Computed values

At the PET-OMat-S (machine-learned potential) level, AgIn4 in I4/m shows a formation energy from the elements of 0.02 eV/atom.
According to HSE06, the (001) surface of RuPt2 in I4/mmm (11.7 Å film) (remark: doubtful: it includes the strain energy of another functional's geometry) has a surface energy per unit area of 1.85 J/m^2.
At the PBEsol+D3(BJ) level, a germanium substitutional on nitrogen (Ge(N)) in LiCa2NSe in P4/mmm (1 in 8) (remark: doubtful: it includes the strain energy of another functional's geometry) shows an energy of substitution of 5.19 eV.
According to SOGGA, the (001) surface of CaCu4P2 in P4_2/mnm (3.7 Å film) has an IP of 3.93 eV.
According to PBEsol, a (100)-oriented slab of Rh5Ge3 (about 14 Å thick, with Au for the outermost Rh) has a mean density of states in a window of roughly ±0.2 eV centred on E_F of 0.532 states/eV per atom.
At the HSEsol level, Ca2ZnNSb in P2_1/m shows a reciprocal of the direction-averaged inverse hole effective mass of 0.209 m₀.
At the PBEsol level, the (11-20) surface of Zr4CN3 in P-3m1 (6.4 Å film) shows a surface energy per unit area of 2.85 J/m^2.
According to PBEsol, a tantalum substitutional on tin (Ta(Sn)) in a sheet of SnTeS4 (1 in 12) has a conduction band minimum below the vacuum level of 5.34 eV.
At the HSE06 level, the (110) surface of MgIr2In in Fm-3m (11.1 Å film) (remark: doubtful) shows a mean density of states in a window of roughly ±0.2 eV centred on E_F of 0.270 states/eV per atom.
According to HSE06, a (110)-oriented slab of Zr3RuO (about 9 Å thick (on the ordered crystal's own axes), with Hf for the outermost Zr) (remark: doubtful: this k-mesh is coarse for a metal) has a workfunction of 3.47 eV.
At the HSE06 level, a copper substitutional on magnesium (Cu(Mg)) (next to 8 Mg and 6 Zn) in Mg4Zn3 in R-3 (1 in 16) shows an energy of substitution of -0.35 eV.
According to r2SCAN, a germanium substitutional on cobalt (Ge(Co)) in B2 CoGa in Pm-3m (1 in 16) (remark: doubtful: the cells may be in different spin or electronic states, so their differences needn't come from the stated change) has an energy of substitution of 1.81 eV.
According to PBEsol, the (010) surface of CoCrP2 in P2_1/m (6.1 Å film) has a mean density of states in a window of roughly ±0.2 eV centred on E_F of 0.864 states/eV per atom, a spin polarization P close to the Fermi level of 11.43 % and a highest spin magnetic moment among all atomic sites of 1.443 Bohr magnetons.
As measured, CdO (Fm-3m) has a volume of 12.95 Å³/atom (diffraction). At the MACE-MPA-0 (machine-learned potential) level, cadmium oxide in P6_3/m shows an atomic volume of 20.6 A^3/atom.
At the r2SCAN level, In substituting for Si (site 3 of 3) in Y2Ir3Si5 in C2/c (1 in 20) shows a mean density of states in a window of roughly ±0.4 eV centred on E_F of 0.324 states/eV per atom.
At the PBEsol level, Ba2Mn2CoNiP4 in C222 shows an atomic volume of 17.4 A^3/atom.
According to vdW-DF-cx, Al substituting for Pt (site 2 of 2) in HfPt3S8 in C2/m (1 in 9) (remark: doubtful) has a total spin magnetic moment of the cell of 0.005 Bohr magnetons and a highest spin magnetic moment among all atomic sites of 0.001 Bohr magnetons.
According to SevenNet-0 (machine-learned potential), the (100) surface of LaNiCuAl2 in P4/nmm (8.4 Å film) has a surface energy per unit area of 1.04 J/m^2.
At the HSE06 level, a germanium substitutional on phosphorus (Ge(P)) (site 1 of 8) in ordered In0.625Al0.375P in Cm (1 in 16) shows a theoretical energy gap between occupied and unoccupied states of 0.000 eV.
According to HSE06, the neutral titanium self-interstitial (Ti(i)) in TiMo3Te8 in P-6m2 (36-atom cell, from the pure elements) (remark: doubtful: it includes the strain energy of another functional's geometry) has an energy of formation of 0.82 eV.
At the PET-MAD-S 1.6 (machine-learned potential) level, ordered Ga0.4Al0.6P0.2As0.8 in R3m (remark: without LO-TO splitting) shows an ω_max(Γ) of 436 cm-1.
At the r2SCAN level, a neutral rhodium-on-zinc antisite defect (Rh(Zn)) (site 2 of 2) in Rh4CuZn3 in I4/mmm (32-atom cell, from the pure elements) shows an energy of formation of 1.18 eV.
According to PBEsol+DMFT, the (0001) surface of MnFe3 in P6_3/mmc (7.8 Å film) has a max. long-lived d moment (PM state) of 3.832 Bohr magnetons and a largest unscreened (instantaneous) d-shell local moment of 3.925 Bohr magnetons.
At the PBEsol level, neptunium monoxide in Fm-3m (remark: doubtful) shows a mean density of states in a window of roughly ±0.4 eV centred on E_F of 1.974 states/eV per atom and a spin polarization P close to the Fermi level of 72.94 %.